Computed values

Within DFT-r2SCAN, In4AlAsSb4 in R3m is found to have a V/N of 32.6 A^3/atom.
ZrTiMo2Si2 in Pmn21 was studied in MS0 (remark: doubtful: it includes the strain energy of another functional's geometry), where its ΔE<sub>f</sub> equals -0.58 eV per atom.
Within BLYP, Pd<sub>4</sub>Zn<sub>3</sub>Al in I4/mmm (remark: doubtful: it includes the strain energy of another functional's geometry) is found to have a ΔE<sub>f</sub> of -0.53 eV per atom.
Within DFT-HSE06, NiAs-type BeTe in P6<sub>3</sub>/mmc (at 5 GPa) is found to have a V/N of 17.9 A^3/atom.
Within DFT-PBEsol, WO2 in Pbca is found to have a reflectivity at 589 nm of 29.80 %, an index of refraction at 589 nm of 2.777, an imaginary part of the refractive index at 589 nm of 1.248, an index of refraction at 193 nm of 1.756 and an imaginary part of the refractive index at 193 nm of 0.945.
SrBi<sub>2</sub>O<sub>4</sub> in C2/m (-3% (100) biaxial strain) was studied in r2SCAN+D3(BJ) (remark: doubtful), where its m<sub>h</sub>* (harmonic average over directions) equals 1.334 m_e.
CaRuNi<sub>3</sub>O<sub>8</sub> in R-3m was studied in SevenNet-0 (machine-learned potential), where its lowest zone-center optical phonon frequency (negative if imaginary) equals -164.4 1/cm.
LaPtAl in C2/m was studied in AM05 (remark: doubtful: it includes the strain energy of another functional's geometry), where its ΔE<sub>f</sub> equals -0.87 eV per atom.
PdNiCuSb in Pmmm was studied in SevenNet-0 (machine-learned potential), where its ΔE<sub>f</sub> equals -0.19 eV per atom.
Within PET-OMAD-S (machine-learned potential), Hg<sub>5</sub>SnSe<sub>5</sub>Te in Pmm2 is found to have a ΔE<sub>f</sub> of -0.16 eV per atom.
Within PBEsol+SOC, TiCoGe in P-62m (remark: doubtful: the result may owe much to the strain of another method's geometry) is found to have a max. atomic spin moment m<sub>s</sub> of 0.319 μB.
TiCu<sub>6</sub>Al<sub>6</sub> in Immm was studied in EAM (force field), where its lowest zone-center optical phonon frequency (negative if imaginary) equals 26.61 1/cm.
Within DFT-PBEsol, 27H-SiC in P3m1 (uniaxial [11-20] strain of +1%) is found to have a V/N of 10.4 A^3/atom. In experiments on unstrained SiC (51-layer polytype, R3m), the volume is 10.34 Å³/atom (diffraction).
Within DFT-r2SCAN, MgCd<sub>2</sub>Te<sub>3</sub> in C2 is found to have a V/N of 31.0 A^3/atom.
Within SOGGA11, ordered PbS<sub>0.625</sub>Se<sub>0.125</sub>Te<sub>0.25</sub> in P2/m (+4.5% [001] uniaxial strain, lateral dimensions fixed) is found to have an energy relative to the unstrained structure of 11.14 meV/atom and a uniaxial stress (tension positive) of 3.045 GPa.
Within DFT-r2SCAN, TiMnPdCd in Pmmm (-1.5% biaxial strain in the (010) plane) (remark: doubtful) is found to have a density of states within about 0.2 eV of the Fermi energy of 0.694 states/eV per atom, a mean magnitude of the group velocity on the Fermi surface of 3.551 10⁵ m/s, a spin polarization near E<sub>F</sub> of -16.82 % and a max. atomic spin moment m<sub>s</sub> of 3.199 μB.